First-principles data

According to LDA, Sr2Cr3As2O2 (space group I-4m2) (-3% biaxial strain in the (001) plane, other dimensions held) has a magnetization M of 0.38 Bohr magnetons per atom.
At the HSE06 level, intermetallic Pt₇Ni₂ (space group P3̄1m) (+2.4% biaxial strain in the (11-20) plane) shows an electronic density of states near the Fermi level (within about 0.2 eV) of 0.490 states/eV per atom, a spin polarisation near the Fermi level of -15.45 % and a highest spin magnetic moment among all atomic sites of 1.504 Bohr magnetons.
Measurements on unstrained Si (Cmcm) find a smallest direct gap of 1.39 eV (powder, optical absorption edge). According to HSE06, open-framework elemental silicon (Si24) (-1.6% uniaxial strain along [010]) has a computed minimum direct band gap of 1.017 eV, a strain energy of 3.361 meV/atom and a σ (uniaxial, tension positive) of -3.111 GPa.
Measurements on TiS2 (P-3m1) find a formation enthalpy of -407 kJ/mol (powder, thermochemical tables of Kubaschewski et al.). At the PET-OMAD-S (machine-learned potential) level, TiS2 (space group P21/c) shows a formation energy from the elements of -1.26 eV per atom.
According to PET-MAD-S 1.6 (machine-learned potential), Sr₂AuP (strontium gold phosphide) (space group R3m) (remark: without LO-TO splitting) has an ω_max(Γ) of 220 1/cm.
At the BEEF-vdW level, TaVC₂ (tantalum vanadium carbide) (space group P4/mmm) shows a computed band-gap energy of 0.00 eV.
At the HSE06 level, InGa3Sb2As2 (space group Amm2) shows a mean atomic volume of 27.3 Å³ per atom.
According to MACE-MPA-0 (machine-learned potential), Ba3PbTa2O9 (space group P-3m1) has a formation energy from the elements of -2.85 eV per atom.
At the HSE06 level, intermetallic Ni₂CuIn (space group P4/mmm) shows an electronic density of states near the Fermi level (within about 0.2 eV) of 0.219 states/eV per atom, a polycrystalline shear modulus in the Voigt-Reuss-Hill approximation of 63.29 GPa, a polycrystalline Young's modulus (Hill) of 165.9 GPa, an elastic stiffness c11 of 203.9 GPa, an elastic stiffness c12 of 106.3 GPa and an elastic stiffness c13 of 125.6 GPa.
At the PBEsol level, intermetallic BaZn₂Ni (space group R3̄m) shows a lowest optical phonon frequency at Γ (imaginary shown as negative) of 51.30 1/cm, a phonon-limited basal-plane resistivity at room temperature of 26.56 μΩ·cm, a phonon-induced electrical resistivity in the c direction at room temperature of 101.8 μΩ·cm, a λep of 0.655 and an electronic mean free path ℓ at room temperature of 4.128 nm.
At the SevenNet-0 (machine-learned potential) level, intermetallic AgCuSn (space group P6̄m2) shows a polycrystalline shear modulus in the Voigt-Reuss-Hill approximation of 4.42 GPa, a polycrystalline Young's modulus (Hill) of 12.99 GPa, an elastic stiffness c11 of 105.7 GPa, an elastic stiffness c12 of 102.7 GPa, an elastic stiffness c13 of 49.89 GPa and an elastic stiffness c33 of 72.70 GPa.
According to HSE06, MnGeO₃ (manganese metagermanate) (space group Pmma) (remark: not the ground state) has a magnetization M of 1.00 Bohr magnetons per atom.
At the PBEsol level, C1 Ge2 Mg3 N6 (space group C2/m) (remark: doubtful: it relaxed to a cell whose proportions differ from the given one's by over 8%) shows a formation energy from the elements of -0.21 eV per atom.
At the LDA level, Cd3 Mg1 S3 Se1 (space group Pm) shows an average electron effective mass of 0.14 m0.
At the r2SCAN level, As1 B5 Bi2 P2 (space group C2) (at 10 GPa) shows a total (electronic + ionic) dielectric constant of 12.2.
According to rVV10, Mo3 S4 Se1 Te1 (space group Cm) (at 4 GPa) has a lowest optical phonon frequency at Γ (imaginary shown as negative) of 94.33 1/cm.